Computed values

KAl2NbO6 in C2/c, (001) surface, 5.7 Å film by HISS+SOC → ionization potential (IP) 7.74 eV
Cs2Tl3Cl5(010) surface in #12, 9.1 Å film by HSEsol → ionization potential (IP) 5.74 eV
In2TeS(110) surface in #31, 9.4 Å film by PBEsol → ionization potential (IP) 4.98 eV
In3GaP4(100) surface in #121, 14.4 Å film by LDA → ionization potential (IP) 5.44 eV
Sr2HgAsSb in Cmc21, (010) surface, 16.7 Å film by BLYP+D3 → ionization potential (IP) 2.02 eV
Ga3AlN4(11-20) surface in #160, 7.9 Å film by HSEsol+SOC → ionization potential (IP) 6.39 eV
La2STe2(010) surface in #36, 8.8 Å film by rev-vdW-DF2 → ionization potential (IP) 4.14 eV
BiSeI in #11, 2D sheet, 2 layers by PBEsol+D3(BJ) → ionization potential (IP) 6.03 eV; vs observed: BiSeI (Pnma): ionisation energy 6.3 eV (approximate; BiOI contamination observed on sample surface)
GaAl4AsSb4(100) surface in #44, 8.6 Å film by PBEsol → ionization potential (IP) 4.93 eV
Pb4SnS4Se(010) surface in #44, 8.9 Å film by r2SCAN → ionization potential (IP) 4.38 eV
IrPTe(001) surface in #14, 12.1 Å film by optPBE-vdW → ionization potential (IP) 4.98 eV
stannite Cu2CdGeSe4(100) surface in #121, 5.7 Å film by r2SCAN → ionization potential (IP) 5.44 eV
CsCo3O6(010) surface in #12, 8.4 Å film by HISS (remark: doubtful: this k-mesh is coarse for a metal) → ionization potential (IP) 7.36 eV
CuIn2PSe2(100) surface in #119, 10.3 Å film by HSE12 → ionization potential (IP) 5.06 eV
Pd2SeS3 in #7, 2D sheet, 2 layers by HSE06 → ionization potential (IP) 5.69 eV
Pb2CdSSe2(010) surface in #44, 8.9 Å film by HSE12s → ionization potential (IP) 4.71 eV
IrSbP(010) surface in #14, 6.2 Å film by sX-LDA → ionization potential (IP) 5.35 eV
NaFeGe2O6(001) surface in #15, 7.9 Å film by r2SCAN (remark: not the ground state) → ionization potential (IP) 6.51 eV
CsKNa2Te2(10-10) surface in #164, 13.9 Å film by MS-PBEl → ionization potential (IP) 3.97 eV
CdSiN2 in Pna21, (010) surface, 6.7 Å film by SCAN+rVV10 → ionization potential (IP) 5.78 eV
HfAuN(10-11) surface in #166, 12.1 Å film by MGGAC (remark: doubtful: the cells may differ in a second way, such as a distortion that only some of them made, so their differences needn't come from the stated change) → ionization potential (IP) 4.73 eV
Li2TeS3(001) surface in #14, 7.7 Å film by HSE06 → ionization potential (IP) 6.07 eV
Fr2NiCl6(110) surface in #225, 3.6 Å film by r2SCAN → ionization potential (IP) 6.75 eV
RbAuTe in P63/mmc, (11-20) surface, 7.0 Å film by HSE06 → ionization potential (IP) 4.74 eV
GeS(11-20) surface in #160, 7.5 Å film by LDA → ionization potential (IP) 5.03 eV; vs observed: GeS (orthorhombic layered, Pnma): ionisation energy 5.74 eV (XPS)
ScSeS in P-1, (100) surface, 3.7 Å film by r2SCAN → ionization potential (IP) 5.40 eV
AcOH(110) surface in #216, 4.1 Å film by HSE06 → ionization potential (IP) 4.88 eV
WAlO4(010) surface in #14, 9.0 Å film by HISS → ionization potential (IP) 5.45 eV
Cs2AgFeCl6 in Fm-3m, (110) surface, 7.1 Å film by r2SCAN (remark: not the ground state) → ionization potential (IP) 6.38 eV
GaAl4P4As(010) surface in #8, 5.8 Å film by r2SCAN+D4 → ionization potential (IP) 5.73 eV
double perovskite Ca2CoTeO6(010) surface, 11.2 Å film by HSE06 → ionization potential (IP) 6.30 eV
Cs2PtF6(11-20) surface in #164, 12.4 Å film by LDA → ionization potential (IP) 6.16 eV